* hexagonal GaBNP in P-6m2, +2.4% (0001) biaxial strain: PBE+D4 (remark: doubtful: the gap is so narrow that the bands may be crossed or inverted) calculated minimum direct band gap 0.351 eV
* PbZnSe2 in R3m, at 3 GPa: vdW-DF-cx calculated minimum direct band gap 1.409 eV
* tetragonal Ba2BiTaO6 in I4/m: HSE06@PBE calculated minimum direct band gap 3.944 eV [expt.: Ba2BiTaO6 (R-3): band gap 3.2 eV (film, 40 nm, optical absorption)]
* tetragonal InNbO4 in P-4m2, 2 GPa: PBE0@PBE calculated minimum direct band gap 5.069 eV
* tetragonal SnSi2Ge3 in I-4m2, +3% biaxial (001) strain at constant perpendicular cell length: PBE0 calculated minimum direct band gap 0.897 eV
* orthorhombic Ag5PS4Cl2 in Amm2, +3% [001] uniaxial strain, lateral dimensions fixed: PBE+D3 calculated minimum direct band gap 1.625 eV
* ilmenite-type MnGeO3 in R-3: WC calculated minimum direct band gap 1.158 eV
* cubic TlAlO2 in Fd-3m: RPBE calculated minimum direct band gap 2.562 eV